Simulation summary

Task: estimate the GGA-PBEsol result for hexagonal ScHf in P-6m2 (compare: elements).
Answer: PBEsol equilibrium volume 22.23 Å3/atom, PBEsol formation enthalpy ΔHf at 0 K 0.013 eV/atom and highest PBEsol on-site magnetic moment 0.00 Bohr magnetons

Q: What does GGA-PBEsol give for rhombohedral Y8CN3 in R-3m (compare: mixture)?
A: The PBEsol equilibrium volume is 20.72 Å3/atom, the PBEsol formation enthalpy ΔHf at 0 K is -0.989 eV/atom and the highest PBEsol on-site magnetic moment is 0.00 Bohr magnetons.

Task: estimate the GGA-PBEsol result for orthorhombic SrNi5As3 in Cmcm (compare: elements).
Answer: PBEsol equilibrium volume 14.65 Å3/atom and PBEsol formation enthalpy ΔHf at 0 K -0.560 eV/atom

Q: What does GGA-PBEsol give for La3Ni4Si4 in Immm (compare: mixture)?
A: The PBEsol equilibrium volume is 17.92 Å3/atom and the PBEsol formation enthalpy ΔHf at 0 K is -0.774 eV/atom.

Q: What does GGA-PBEsol give for hexagonal Zr6CoAl2 in P-62m (compare: mixture)?
A: The PBEsol equilibrium volume is 19.52 Å3/atom, the PBEsol formation enthalpy ΔHf at 0 K is -0.352 eV/atom and the highest PBEsol on-site magnetic moment is 0.00 Bohr magnetons.

Task: estimate the GGA-PBEsol result for tetragonal HfNi4As2 in P42/mnm (compare: elements).
Answer: PBEsol equilibrium volume 12.85 Å3/atom, PBEsol formation enthalpy ΔHf at 0 K -0.553 eV/atom and highest PBEsol on-site magnetic moment 0.00 Bohr magnetons

Q: What does GGA-PBEsol give for cubic Ca3Rh4Ga4 in I-43m (compare: mixture)?
A: The PBEsol equilibrium volume is 19.62 Å3/atom and the PBEsol formation enthalpy ΔHf at 0 K is -0.657 eV/atom.

Q: What does GGA-PBEsol give for orthorhombic W15IrC16 in Fmm2 (compare: mixture)?
A: The PBEsol equilibrium volume is 10.26 Å3/atom and the PBEsol formation enthalpy ΔHf at 0 K is -0.169 eV/atom.

Q: What does GGA-PBEsol give for hexagonal Ni2Si3 in P63/mmc (compare: mixture)?
A: The PBEsol equilibrium volume is 12.78 Å3/atom and the PBEsol formation enthalpy ΔHf at 0 K is -0.490 eV/atom.

Q: What does GGA-PBEsol give for orthorhombic Sc5Sb2 in Cmcm (compare: mixture)?
A: The PBEsol equilibrium volume is 22.61 Å3/atom, the PBEsol formation enthalpy ΔHf at 0 K is -0.707 eV/atom and the highest PBEsol on-site magnetic moment is 0.00 Bohr magnetons.

Task: estimate the GGA-PBEsol result for rhombohedral AuTi5N4 in R-3m (compare: mixture).
Answer: PBEsol equilibrium volume 10.80 Å3/atom and PBEsol formation enthalpy ΔHf at 0 K -1.638 eV/atom

Task: estimate the GGA-PBEsol result for hexagonal BaCuBi in P63/mmc (compare: mixture).
Answer: PBEsol equilibrium volume 29.64 Å3/atom and PBEsol formation enthalpy ΔHf at 0 K -0.556 eV/atom
In the lab, BaCuBi (P63/mmc) shows a volume of 30.43 Å³/atom (diffraction).

Q: What does GGA-PBEsol give for hexagonal GaZr4N3 in P63/mmc (compare: mixture)?
A: The PBEsol equilibrium volume is 13.76 Å3/atom and the PBEsol formation enthalpy ΔHf at 0 K is -1.617 eV/atom.

Q: What does GGA-PBEsol give for tetragonal YNi2Ge3 in I4/mmm (compare: mixture)?
A: The PBEsol equilibrium volume is 16.07 Å3/atom and the PBEsol formation enthalpy ΔHf at 0 K is -0.646 eV/atom.

Task: estimate the GGA-PBEsol result for cubic Ni3Ga7 in Im-3m (compare: structure).
Answer: PBEsol equilibrium volume 14.50 Å3/atom and PBEsol formation enthalpy ΔHf at 0 K -0.363 eV/atom

Task: estimate the GGA-PBEsol result for rhombohedral Sr2Ni5Zn12 in R-3m (compare: elements).
Answer: PBEsol equilibrium volume 14.95 Å3/atom and PBEsol formation enthalpy ΔHf at 0 K -0.220 eV/atom